Computed values

PtGeTe(010) surface (Pca21) (12.6 Å film) was studied in HSE03 (remark: doubtful: the gap is so narrow that the bands may be crossed or inverted), where its calculated lowest direct band-gap energy E_dir equals 0.625 eV.

ordered Hg0.5Zn0.5S(010) surface (Pmc21) (6.9 Å film) was studied in GW (G0W0 from PBE), where its calculated lowest direct band-gap energy E_dir equals 2.792 eV.

BaTiV2O8(10-10) surface (P-3m1) (4.8 Å film) was studied in GW (G0W0 from r2SCAN), where its calculated lowest direct band-gap energy E_dir equals 2.014 eV.

Within optB86b-vdW, WSeTe (Pmmn) is found to have a calculated lowest direct band-gap energy E_dir of 0.930 eV.

La2STe2 (Cmc21) was studied in vdW-DF3-opt1, where its calculated lowest direct band-gap energy E_dir equals 1.217 eV.

Within HSE, Zn2SnSiN4 (Pmn21) is found to have a calculated lowest direct band-gap energy E_dir of 2.589 eV.

SrS2(010) surface (C2/c) (11.2 Å film) was studied in mTASK, where its calculated lowest direct band-gap energy E_dir equals 2.346 eV.

Within HSE12s, the (100) surface of RbNa2SbO4 (I-42m) (11.9 Å film) is found to have a calculated lowest direct band-gap energy E_dir of 4.488 eV.

Experimentally, bulk CuBiS2 (Pnma) has a band gap of 1.65 eV (approximate value). Within HSE, CuBiS2(11-20) surface (R-3m) (10.4 Å film) is found to have a calculated lowest direct band-gap energy E_dir of 1.352 eV.

Within HSE, a film, in (100) orientation, of Na2Tl3Br5 (about 13 Å thick (on the ordered crystal's own axes)) is found to have a calculated lowest direct band-gap energy E_dir of 3.600 eV.

CsH2I (Pmmn) was studied in PBEsol+D3(BJ), where its calculated lowest direct band-gap energy E_dir equals 4.183 eV.

A 2D form of Sn2PtS6 (C2/m) (2 layers) was studied in HSE06@PBE, where its calculated lowest direct band-gap energy E_dir equals 2.546 eV.

When SrTa2O6 (orthorhombic, Pnma) is measured, the band gap is 4.4 eV. SrTa2O6 (P-31m) was studied in HSEsol+SOC, where its calculated lowest direct band-gap energy E_dir equals 6.013 eV.

TeSe2 (C2/m) was studied in rVV10 (remark: doubtful: the gap is so narrow that the bands may be crossed or inverted), where its calculated lowest direct band-gap energy E_dir equals 0.352 eV.

Experimentally, bulk CdSe0.2Te0.8 (alloy, F-43m) has a band gap of 1.43 eV (photoluminescence). ordered CdSe0.2Te0.8(100) surface (I-4m2) (9.1 Å film) was studied in GGA-PBEsol, where its calculated lowest direct band-gap energy E_dir equals 1.296 eV.

Within vdW-DF3-opt2, ordered Ga0.5Al0.5Cl2(001) surface (P21/c) (14.1 Å film) is found to have a calculated lowest direct band-gap energy E_dir of 4.373 eV.

Within HISS, MgLu2TiO6(11-20) surface (R-3) (8.1 Å film) is found to have a calculated lowest direct band-gap energy E_dir of 5.779 eV.

A sheet of HRhS2 (Pmn21) (3 layers) was studied in DFT-LDA, where its calculated lowest direct band-gap energy E_dir equals 0.438 eV.

Within GW (G0W0 from PBE), the (100) surface of Zn2Ge3O8 (C2/m) (4.8 Å film) is found to have a calculated lowest direct band-gap energy E_dir of 5.662 eV.

Within HSE, BiIn2GaS6(010) surface (P21/m) (5.7 Å film) is found to have a calculated lowest direct band-gap energy E_dir of 2.566 eV.

AlNbO4(010) surface (P21212) (7.4 Å film) was studied in HSEsol, where its calculated lowest direct band-gap energy E_dir equals 3.855 eV.

Within HSE, Ba2MgB2S6(100) surface (C2/m) (9.9 Å film) is found to have a calculated lowest direct band-gap energy E_dir of 2.753 eV.

Within DFT-LDA, a 2D form of ordered WSe0.5Te1.5 (Pmc21) (3 layers) is found to have a calculated lowest direct band-gap energy E_dir of 0.714 eV.

Within HSE12, the (010) surface of Sc3NO3 (P21/m) (6.3 Å film) is found to have a calculated lowest direct band-gap energy E_dir of 4.363 eV.